DFT results

Calculations on tetragonal Ti2Y2O5Se2 (space group I4/mmm, tetragonal) with r2SCAN meta-GGA yield a Se 4p electron count per atom (filled states) of 4.7 and an occupied Se 4p band centre relative to the VBM of -1.74 eV.
With r2SCAN meta-GGA, we obtain for orthorhombic PdRh6Ti5 (space group Immm, orthorhombic) a real dielectric function ε1(633 nm) of 7.4 and an Im(ε) at 633 nm of 25.
Calculations on monoclinic C18H38N4O7 (space group C2, monoclinic) with r²SCAN+rVV10 yield an elastic tensor component C11 of 16.7 GPa, an elastic tensor component C12 of 9.0 GPa, an elastic tensor component C13 of 8.5 GPa, an elastic tensor component C22 of 19.5 GPa, an elastic tensor component C23 of 11.7 GPa and an elastic tensor component C33 of 33.5 GPa.
With r2SCAN meta-GGA, we obtain for perovskite YGaO3 (space group Pnma) a band gap pressure coefficient of 59.7 meV/GPa, a calculated V(dE_g/dV) of -12.0 eV, a calculated hydrostatic deformation potential of the lowest direct gap (dE/d ln V) of -12.0 eV and a bulk modulus of 201 GPa.
Calculations on Zr4Mo2Ga3C3 (space group C2/c) with r2SCAN meta-GGA yield a ⟨q_Bader⟩(Zr) of 1.65 e, a ⟨q_Bader⟩(Mo) of 0.75 e, a ⟨q_Bader⟩(Ga) of -0.83 e and a ⟨q_Bader⟩(C) of -1.88 e.
Calculations on monoclinic Pb4O9P2 (space group P21/c, monoclinic) with r2SCAN meta-GGA yield an atomic volume of 16.1 A^3/atom. Measurements on it find a volume of 15.75 Å³/atom (diffraction).
With r2SCAN meta-GGA, we obtain for monoclinic Rh2PbNa2O6 (space group C2/m, monoclinic) a main component Vzz of the EFG tensor at Rh of -2.11 ×10²¹ V/m² and an EFG asymmetry parameter η at the Rh site of 0.72.
With r2SCAN meta-GGA, we obtain for Mg3RhAu2In3 (space group P-62m) a Fermi-level DOS projected onto Rh 4d orbitals (per eV per Rh atom) of 0.47, a Fermi-level DOS projected onto Au 5d orbitals (per eV per Au atom) of 0.040, a Fermi-level DOS projected onto In 5s orbitals (per eV per In atom) of 0.064 and a Fermi-level DOS projected onto In 5p orbitals (per eV per In atom) of 0.36.